Computed values

compound; symmetry; system; theory; remark; result; experiment
SrAgCu; -; (11-20) film, about 11 Å thick, with Au for the outermost Ag; LDA; -; calculated band gap 0.00 eV; -
Sc5Sb4S; I4/mmm; (001) surface, 14.2 Å film; HSE03; doubtful; work function 3.97 eV; -
YPd₈Cu₄; C2/m; neutral Pd monovacancy (V_Pd) (14-fold site), 26-atom cell, from the pure elements; r²SCAN; -; formation energy 1.46 eV; -
AuCuAg₂; P4/mmm; -; HSE; -; calculated band gap 0.00 eV; -
Cu₃Sn; P6₃/mmc; Sb dopant on a Cu site (Sb_Cu), 1 in 18; HSE; doubtful; substitution energy 1.66 eV; -
CsCl-type KF; -; S dopant on a F site (S_F), 1 in 16; r²SCAN; -; "net spin moment of the cell 1 μB; largest spin moment on one atom 0.514 μB"; -
TiV₂; I4/mmm; -; MEAM (force field); doubtful: it relaxed to a cell whose proportions differ from the given one's by over 8%; lowest optical phonon at the zone centre (negative if imaginary) 241.9 cm⁻¹; -
Co₂N; Pnnm; -; r²SCAN; -; "lattice constant a 4.207 Å; lattice constant b 4.559 Å; lattice constant c 2.798 Å; density 8.163 g/cm³; mean distance to the nearest neighbour 1.864 Å; mean distance from N to its 6 nearest neighbours 1.878 Å"; a = 4.606 Å (X-ray powder photographs, on the paper's own axes), density = 7.66 g/cm³ (X-ray density)
Ti2Mo6CN3; C2; neutral Mo vacancy (next to 3 N), 36-atom cell; LDA; -; density of states within about 0.4 eV of the Fermi level 0.536 states/eV per atom; -
Zr₃Co₈Ni; Cm; neutral Zr monovacancy (V_Zr) (next to 12 Co and 4 Zr), 36-atom cell; r²SCAN; -; "mean outward shift of the defect site's first shell of neighbours -0.050 Å; largest shift of a host atom 0.419 Å"; -
Y₂InN; Cmcm; -; GGA-PBEsol; -; formation energy -1.17 eV/atom; -
TiRhCuSn(110) surface; F4̄3m; 4.4 Å film; HISS+SOC; doubtful: it includes the strain energy of another functional's geometry; surface energy 1.67 J/m2; -
SrAuP; I4̄m2; neutral P antisite on the Au site (P_Au), 30-atom cell; r²SCAN; -; "mean outward shift of the defect site's first shell of neighbours 0.087 Å; largest shift of a host atom 0.267 Å"; -
Hf₂ZrNi₄Si₄; Immm; -; vdW-DF-cx; doubtful: it includes the strain energy of another functional's geometry; formation energy -0.92 eV/atom; -
Al₈P₅Bi₂As; Pm; -; GGA-PBEsol; -; volume 23.1 Å³/atom; -
Sr₂Ir₂InSi; P4mm; -; HSE; -; density of states within about 0.4 eV of the Fermi level 0.385 states/eV per atom; -
Ti₂NiZn₅(100) surface; I4/mmm; 7.7 Å film; r²SCAN; doubtful; surface energy 1.49 J/m2; -
SrRhZn(100) surface; P4/nmm; 11.2 Å film; HSE03; doubtful: it includes the strain energy of another functional's geometry; surface energy 0.86 J/m2; -
Sr₆RhSb₂; -; (10-10) film, about 8 Å thick (on the ordered crystal's own axes), with Ca for the outermost Sr; HISS+SOC; -; density of states within about 0.2 eV of the Fermi level 0.449 states/eV per atom; -
Sc₈C₃O; R3̄m; Ti dopant on a Sc site (Ti_Sc) (next to 3 C), 1 in 16; OFR2; -; density of states within about 0.4 eV of the Fermi level 0.646 states/eV per atom; -
SiP; R-3m; sheet, 2 layers; HSE06+D3; -; calculated band gap 1.89 eV; bulk SiP (Cmc21): band gap = 1.71 eV
BaSrMgIn(110) surface; F4̄3m; 11.7 Å film; GGA-PBEsol; -; surface energy 0.48 J/m2; -
hexagonal WO₃; P6/mmm; Hf dopant on a W site (Hf_W), 11.1% Hf; HSE; -; calculated gap between filled and empty levels 0.000 eV; -
K2Mg2AsSb; P4mm; -; GGA-PBEsol; -; bulk modulus 26 GPa; -